Calculated properties

[PET-OMat-S (machine-learned potential)] Hf1 O8 Ti3 in Cmmm, #65, +4.5% (010) biaxial strain, out-of-plane dimension fixed: energy relative to the unstrained cell = 74.76 meV/atom, mean in-plane stress, positive in tension = 21.28 GPa
[DFT-PBE] Al3 Ga1 O6 in R-3, #148, R-3 site ordering, fraction of unlike pairs = 12%: calculated band gap = 4.90 eV; vs measured: Al3 Ga1 O6 (alloy, R-3c): band gap 7.88 eV (film, XPS energy-loss onset)
[DFT-PBE] alpha-BaSnP2O8, -4.5% [010] uniaxial strain, lateral dimensions fixed (remark: doubtful): hole mass (harmonic mean over directions) = 2.159 m_e
[PBE+D3(BJ)] Mo2 S1 Se7 W2 in P3m1, #156: volume = 19.5 Å³/atom
[MACE-MPA-0 (machine-learned potential)] C3 Ge2 Nb1 Si4 in P3m1, #156: lowest optical phonon at the zone centre (negative if imaginary) = 25.57 cm⁻¹
[SevenNet-0+D3(BJ) (machine-learned potential)] O1 Sb2 Se2 in P4/nmm, #129, -1% uniaxial deformation along [100]: energy relative to the unstrained cell = 0.348 meV/atom, uniaxial stress, positive in tension = -0.504 GPa
[DFT-PBEsol] Ba2YBiO6 in Fm-3m, on the lattice of Ba2YNbO6: mean distance to the nearest neighbour = 2.249 Å, mean distance from the Bi site to its 6 nearest neighbours = 2.057 Å
[revPBE] Hf1 S3 Se3 Sn2 in P3m1, #156: calculated band gap = 0.64 eV
[DFT-r2SCAN] Na3 O12 W4 in Im-3m, #229: formation energy = -2.32 eV/atom
[PBE+D3(BJ)] rock-salt zinc oxide: formation energy = -1.34 eV/atom; vs measured: ZnO (zincite, P63mc): formation enthalpy -83.7 kcal/mol, or -1.81 eV/atom (298 K)
[SevenNet-0 (machine-learned potential)] Fe2 O6 Pb1 Sn1 in P4/mmm, #123: volume = 11.9 Å³/atom
[rSCAN] Ba1 O6 Sr1 Zr2 in R3m, #160: volume = 14.5 Å³/atom